DFT results

[PBEsol0] cubic SrTe2 (Pa-3, #205): calculated band gap E_g = 3.19 eV
[WC] trigonal Ba2OTe (P3m1, #156), at 4.5 GPa: calculated band gap E_g = 0.88 eV; vs lab value: Ba2OTe (P4/nmm) at ambient pressure: band gap = 2.93 eV (single crystal, optical absorption edge)